Computed values

Crystal; Symmetry; System; Theory; Remark; Result; experimental value
Sb8Te3S9; -; sheet; PET-OMAD-S (machine-learned potential); -; E_mix (reference: Sb₂Te₃ and Sb₂S₃ sheets of the same type) 31.33 meV atom⁻¹; -
Ag₃SnP₇ (silver tin phosphide); P2₁/m, No. 11; (010)-oriented surface, t_film = 16.5 Å; PBEsol; -; conduction band minimum below the vacuum level 4.87 eV; -
intermetallic Ti₃WCu₄; I4mm, No. 107; -; EAM (force field); -; bulk modulus 130 GPa; -
GeSiN₂O; P2₁, No. 4; (100)-oriented surface, t_film = 4.8 Å; PBE; -; theoretical band gap 2.64 eV; -
rock-salt NaF; Fm-3m; Zn substituting for Na, 1 in 16; RPBE+U; -; "total spin magnetic moment of the cell 0.999 μB; maximum site-projected spin moment 0.383 μB"; -
TiFe₆Ge₆ (titanium iron germanide); P6/mmm, No. 191; -; PBEsol; -; "electronic DOS in a window of about ±0.4 eV centered on the Fermi energy 0.935 states/eV per atom; spin polarisation of the electronic states near the Fermi level -19.91 %; maximum site-projected spin moment 1.818 μB"; ordered moment = 1.68 μB (for Fe, 2 K, powder neutron diffraction)
Ti2NCl; P-6m2; (11-20) surface, 6.0 Å film; LDA; -; work function 3.28 eV; -
InGa₃AlBP₆; P1, No. 1; -; r²SCAN; -; low-frequency dielectric constant 11.5; -
hexagonal close-packed Lu; -; (0001)-oriented surface, t_film = 13.4 Å; PBEsol; -; work function 3.41 eV; Lu (P63/mmc): work function = 3.14 eV (thermionic)
intermetallic NbCu; P6₃/mmc, No. 194; (101̄0)-oriented surface, t_film = 3.4 Å; PBEsol; -; γ_surf 2.31 J m⁻²; -
PtSeTe; P3m1; (11-20) surface, 5.9 Å film; r²SCAN; doubtful: it includes the strain energy of another functional's geometry; γ_surf 0.79 J m⁻²; -
CdCl₂ (cadmium chloride); R3̄m, No. 166; -; LDA (VWN); -; theoretical band gap 3.18 eV; band gap = 6.4 eV (single crystal, near-normal-incidence reflectance)
TeO2; P43212; (001) surface, 5.6 Å film; PBE+D3; -; theoretical band gap 1.21 eV; bulk TeO2 (α, P41212): optical gap = 3.75 eV
rocksalt ZrN; -; neutral H at an interstitial site, supercell size: 32 atoms; PBE; -; electronic DOS in a window of about ±0.4 eV centered on the Fermi energy 0.303 states/eV per atom; -
MgZn₅O₆ (magnesium zinc oxide); P31m, No. 157; (101̄0)-oriented surface, t_film = 14.6 Å; MACE-MPA-0+D3(BJ) (machine-learned potential); -; γ_surf 1.26 J m⁻²; -
SrFe₂As₂ (strontium iron arsenide); I4/mmm, No. 139; (101)-oriented surface, t_film = 7.5 Å; WC; doubtful; electronic DOS in a window of about ±0.2 eV centered on the Fermi energy 0.867 states/eV per atom; -
YScInN₃ (yttrium scandium indium nitride); I4mm, No. 107; -; PET-MAD-S 1.6 (machine-learned potential); -; "modulus of rigidity (Hill average) 111.6 GPa; E_Hill 276.5 GPa; elastic stiffness c11 344.0 GPa; elastic stiffness c12 72.16 GPa; elastic stiffness c13 120.3 GPa; elastic stiffness c33 272.2 GPa"; -
ordered Mo₀.₂₅W₀.₇₅Se₂; -; two-dimensional crystal; Stillinger-Weber (force field); doubtful: the cell and its end members may not have kept one structure; E_mix (reference: MoSe₂ and WSe₂ sheets of the same type) 0.248 meV atom⁻¹; -
Ba₃Si₆N₂O₁₂; P3̄, No. 147; -; WC; doubtful: it includes the strain energy of another functional's geometry; ΔEf -2.79 eV atom⁻¹; -
Sc5GaN6; C2/m; -; PBE; -; "lattice parameter a 13.87 angstrom; lattice constant b 3.174 angstrom; length of lattice vector c 6.314 angstrom; density 4.642 g/cc; mean nearest-neighbour distance 2.226 angstrom; β angle of the conventional unit cell 103.2 °"; -
Pb2SSe; P3m1; -; PBEsol; -; "lattice parameter a 5.040 angstrom; length of lattice vector c 6.019 angstrom"; -
ordered W₀.₅Mo₀.₅Se₁.₇₅Te₀.₂₅; Cm, No. 8; As-for-Te substitution, 1/4 substitution; rVV10; -; "theoretical largest gap near EF 0.773 eV; theoretical highest occupied to lowest unoccupied eigenvalue gap 0.000 eV"; -
NbVO₅ (niobium vanadium oxide); Cm, No. 8; -; PBEsol; -; atomic volume 12.9 Å³/atom; -
fcc Rh; -; (001)-oriented surface, t_film = 17.2 Å; LDA; -; electronic DOS in a window of about ±0.2 eV centered on the Fermi energy 1.472 states/eV per atom; -